First-principles data

UIr2 (space group No. 194) | r2SCAN meta-GGA | mean atomic volume 17.9 A^3/atom [experiment: UIr2 (Fd-3m): volume 17.64 Å³/atom (diffraction)]
(211)-oriented Cs2SnGeCl6 surface (space group No. 225) | r2SCAN meta-GGA | surface formation energy 0.12 J/m²